First-principles data

Within B3LYP, AlBrF (space group P-1) is found to have a computed Eg (direct) of 4.773 eV.
YScGaN3 (space group Imm2) (at 2.5 GPa) was studied in hybrid DFT (HSE06), where its computed Eg (direct) equals 2.725 eV.
Within r2SCAN0, Zn3Hg3Se5Te (space group P3m1) is found to have a computed Eg (direct) of 0.633 eV.
ZnSeO4 (space group I41/a) was studied in r2SCAN+D4, where its computed Eg (direct) equals 3.093 eV.
tetragonal Rb₂CuAuC₄ (space group P4/mmm) was studied in DSH, where its computed Eg (direct) equals 4.464 eV.
Ag3AsO3 (space group R3c) was studied in hybrid DFT (HSE06), where its computed Eg (direct) equals 3.181 eV.
Within evGW0@r2SCAN, Sn3SiS4Se4 (space group P2/m) (on the lattice of Sn3GeS4Se4) is found to have a computed Eg (direct) of 1.926 eV.
Within LAK, rhombohedral In₂GaAlP₄ (space group R3m) (biaxially strained by -0.8% in the (0001) plane) is found to have a computed Eg (direct) of 1.772 eV.
Within hybrid DFT (HSE06), monoclinic LaSc₃As₄Te₄ (space group Pm) is found to have a computed Eg (direct) of 0.392 eV.
hexagonal SrHfO₃ (space group P6₃/mmc) was studied in DD-PBE0, where its computed Eg (direct) equals 5.881 eV. In the lab, SrHfO3 (Pnma) shows a band gap of 6.1 eV (film, spectroscopic ellipsometry).
BaRa2In3Si3H3 (space group R3) was studied in hybrid DFT (HSE06), where its computed Eg (direct) equals 1.309 eV.
Within HISS, C8H9NOS (space group P-1) (at 3 GPa) is found to have a computed Eg (direct) of 4.855 eV and a hole effective mass mh* harmonically averaged over directions of 1.839 mₑ.
Cs2GeCl5Br (space group I4mm) (+1.5% uniaxial strain along [001]) was studied in HLE17, where its computed Eg (direct) equals 2.365 eV.
GeSe2 (space group I-42d) (+2.4% biaxial strain in the (001) plane) was studied in hybrid DFT (HSE06), where its computed Eg (direct) equals 2.820 eV, its hole effective mass mh* harmonically averaged over directions equals 0.543 mₑ, its total energy per atom referenced to zero strain equals 1.638 meV per atom and its mean biaxial stress (tension positive) equals 0.387 GPa. In experiments on unstrained GeSe2 (P21/c), the band gap is 2.5 eV (crystalline).
Within HSEsol, tetragonal MgLi₂SiSe₄ (space group I-42m) is found to have a computed Eg (direct) of 3.387 eV and a median energy of optical excitations of 7.352 eV.
rhombohedral ZnInPTe (space group R3m) (using the ZnInPSe cell parameters) was studied in CAM-B3LYP, where its computed Eg (direct) equals 4.280 eV.
Within hybrid DFT (HSE06), monoclinic Ca₄H₆BrCl (space group C2/m) ([010] axis strained by +3%, remaining dimensions unchanged) is found to have a computed Eg (direct) of 2.748 eV, a total energy per atom referenced to zero strain of 3.009 meV per atom and a uniaxial stress (+ tensile, − compressive) of 2.301 GPa.
Within r2SCANh, hexagonal SiHF₃ (space group P6₃) (at p = 8 GPa) is found to have a computed Eg (direct) of 10.32 eV.
hexagonal CaNiO₃ (space group P6₃mc) was studied in r2SCAN+rVV10, where its computed Eg (direct) equals 1.885 eV.
Within hybrid DFT (HSE06), monoclinic Rb₃KZn₂Pb₂ (space group Pm) (biaxially strained by -1.5% in the (001) plane) is found to have a computed Eg (direct) of 0.752 eV.
Within DFT (PBEsol), monoclinic Ga₇AlN₈ (space group Cm) (at p = 4 GPa) is found to have a computed Eg (direct) of 2.260 eV.
trigonal TiGe₂O₆ (space group P-31m) was studied in hybrid DFT (HSE06), where its computed Eg (direct) equals 4.123 eV.
Within evGW@r2SCAN, rhombohedral Sr₂NaO₂I (space group R-3m) is found to have a computed Eg (direct) of 3.842 eV.
orthorhombic Na₃PSe₄ (space group Pmn2₁) (using the Ag₃PSe₄ cell parameters) was studied in HLE17, where its computed Eg (direct) equals 1.712 eV.
Within hybrid DFT (HSE06), orthorhombic Cu₂CdSnS₄ (space group Pmm2) (using the Cu₂CdSnSe₄ cell parameters) is found to have a computed Eg (direct) of 0.312 eV. In the lab, unstrained Cu2CdSnS4 (I-42m) shows a band gap of 1.45 eV.
orthorhombic AuGaSe₂ (space group Ibam) was studied in HSE06+D3, where its computed Eg (direct) equals 1.566 eV and its hole effective mass mh* harmonically averaged over directions equals 0.341 mₑ.
monoclinic Mg₂SnCdSe₄ (space group C2/m) (biaxially strained by +0.75% in the (010) plane) was studied in hybrid DFT (HSE06), where its computed Eg (direct) equals 2.153 eV, its total energy per atom referenced to zero strain equals 0.852 meV per atom and its mean biaxial stress (tension positive) equals 0.849 GPa.
orthorhombic C₅H₅Br₂N (space group Pca2₁) (at p = 3 GPa) was studied in DD-RSH-CAM, where its computed Eg (direct) equals 4.681 eV.
Within MS1, trigonal Pb₃P₂Se₆ (space group P-3) ([1-100] axis strained by +2%, remaining dimensions unchanged) is found to have a computed Eg (direct) of 1.535 eV.
Within DFT (r2SCAN), rhombohedral Co₄P₄Se₃S (space group R3) (biaxially strained by +3% in the (11-20) plane) is found to have a computed Eg (direct) of 1.231 eV.
Within sX-LDA, CO2 (space group P42/mnm) (at 2 GPa) is found to have a computed Eg (direct) of 8.612 eV and a hole effective mass mh* harmonically averaged over directions of 2.468 mₑ.
Cd4HgSe2Te3 (space group R3m) (at 1 GPa) was studied in hybrid DFT (HSE06), where its computed Eg (direct) equals 0.783 eV.